ordered Zr₀.₅Ti₀.₅O₂ [Cmmm], biaxially strained by +1% in the (001) plane by vdW-DF-C09 → calculated smallest direct gap 2.220 eV; vs experimental value: unstrained Zr0.5Ti0.5O2 (alloy, Pbcn): band gap = 3.65 eV (diffuse reflectance at room temperature)
ordered Hf₀.₅Ti₀.₅O₂ [P4̄m2], lattice fixed to that of HfZrO₄ by GW (G0W0@PBE) → calculated smallest direct gap 3.594 eV
TaVO₅ [Cmcm], lattice fixed to that of TaNbO₅ by HSE06 hybrid DFT → calculated smallest direct gap 1.171 eV
SnSe₂ [I4̄2d], lattice fixed to that of GeSe₂ by HSE06@PBE → calculated smallest direct gap 1.882 eV; vs experimental value: unstrained SnSe2 (CdI2 type (C6), P-3m1): smallest direct gap = 1.62 eV (direct transition, optical absorption)
BaBPF10 [P-62m] by PBE0@PBE → calculated smallest direct gap 10.43 eV
CdAl4O7 [C2/c] by DFT (PBEsol) → calculated smallest direct gap 3.203 eV
InAl₂GaPAs₃ [Pm], biaxially strained by +1.5% in the (001) plane by GW (G0W0@PBE) → calculated smallest direct gap 1.711 eV
SrTiN2 [P4/nmm] by DFT (PBE) → calculated smallest direct gap 0.814 eV; vs experimental value: band gap = 1.63 eV (polycrystal, optical absorption edge)